magnesium indium sulfide (MgIn₂S₄) in Imma was studied in optB88-vdW, where its theoretical bandgap energy equals 0.86 eV.

In the lab, NdFeO3 (Pnma) shows a = 5.578, b = 7.764, c = 5.455 Å (295 K, powder XRD, on the paper's own axes). orthorhombic neodymium orthoferrite was studied in optB86b-vdW, where its lattice parameter along the a axis equals 5.641 Å, its unit-cell edge length b equals 7.742 Å and its c-axis lattice parameter equals 5.426 Å.

As measured, NaCrSi2O6 (C2/c) has a = 9.572, b = 8.709, c = 5.268 Å (single crystal, single-crystal X-ray diffraction, on the paper's own axes). Within DFT (r2SCAN), kosmochlor (NaCrSi₂O₆) is found to have a unit-cell edge length b of 8.705 Å, a c-axis lattice parameter of 5.277 Å and a unit cell parameter beta of 107.70 deg.

In the lab, NiO (Fm-3m) shows a refractive index of 2.37 (293 K) and a size of the birefringence of 0.003 (at 590 nm, thin layer, single antiferromagnetic domain below Néel temperature, optic axis [111], approximate). bunsenite (nickel(II) oxide) was studied in PBE+D3 (remark: D3 may have made this false; of the electrons alone, at long wavelengths), where its refractive index n equals 4.14 and its optical birefringence equals 0.000.

Within rev-vdW-DF2, A15 Nb₃Ir is found to have a formation energy of -0.42 eV/atom.

In experiments on ZrO2 (P21/c), the shear modulus is 96.5 GPa (monoclinic), the Young's modulus is 244.2 GPa (monoclinic, polycrystal, 298 K) and the Poisson's ratio is 0.3 (monoclinic, ceramic). m-zirconium dioxide was studied in DFT (r2SCAN), where its shear modulus of a randomly oriented polycrystal equals 91.6 GPa, its isotropic modulus of elasticity E equals 237 GPa, its polycrystalline Poisson's ratio ν equals 0.292, its elastic tensor component C11 equals 320 GPa, its elastic tensor component C12 equals 175 GPa and its elastic tensor component C13 equals 88.5 GPa.

In experiments on CoCO3 (R-3c), a = 4.658, c = 14.958 Å (calcite type (cobalticalcite), 299 K, X-ray diffraction). Within vdW-DF3-opt2, calcite-type cobalt(II) carbonate is found to have a lattice parameter along the a axis of 4.653 Å and a c-axis lattice parameter of 14.692 Å.

When AgBr (Fm-3m) is measured, the shear modulus is 8.7 GPa (isotropic-solid value), the Young's modulus is 25.3 GPa, the Poisson's ratio is 0.399, the C11 is 56.3 GPa (bromyrite, single crystal, 299 K) and the C12 is 32.8 GPa (cubic, single crystal, 298 K). rock salt silver(I) bromide was studied in vdW-DF2, where its shear modulus of a randomly oriented polycrystal equals 8.71 GPa, its isotropic modulus of elasticity E equals 24.1 GPa, its polycrystalline Poisson's ratio ν equals 0.384, its elastic tensor component C11 equals 48.9 GPa, its elastic tensor component C12 equals 27.3 GPa and its elastic tensor component C13 equals 27.3 GPa.

Within OFR2, HoRh₂ in Fd3̄m is found to have a formation energy of -0.76 eV/atom.

Measurements on KFeO2 (Pbca) find a volume of 15.55 Å³/atom (diffraction). Within rVV10, KFeO2 in Pbca is found to have an average volume per atom of 15.5 Å³ per atom.

Within BLYP, ADA (NH₆AsO₄) in I4̄2d is found to have a theoretical bandgap energy of 4.04 eV.

Within DFT-PBEsol, CsInCl₃ in I4/m is found to have a lattice parameter along the a axis of 16.862 Å and a c-axis lattice parameter of 10.942 Å.

Measurements on VCo3 (P6/mmm) find a volume of 11.21 Å³/atom (diffraction). VCo3 in P63/mmc was studied in DFT (LDA), where its average volume per atom equals 10.1 Å³ per atom.

As measured, CsGdZnTe3 (Cmcm) has a = 4.416, b = 16.715, c = 11.699 Å (153 K, diffraction, on the paper's own axes). Within DFT (r2SCAN), CsGdZnTe₃ in Cmcm is found to have a lattice parameter along the a axis of 4.452 Å, a unit-cell edge length b of 17.113 Å and a c-axis lattice parameter of 11.828 Å.

Measurements on DyAs (Fm-3m) find a volume of 24.14 Å³/atom (diffraction). Within DFT (r2SCAN), rock salt dysprosium arsenide is found to have an average volume per atom of 24.4 Å³ per atom.

post-perovskite calcium iridate was studied in SCAN, where its μ_spin(Ir) equals 0.40 μ_B.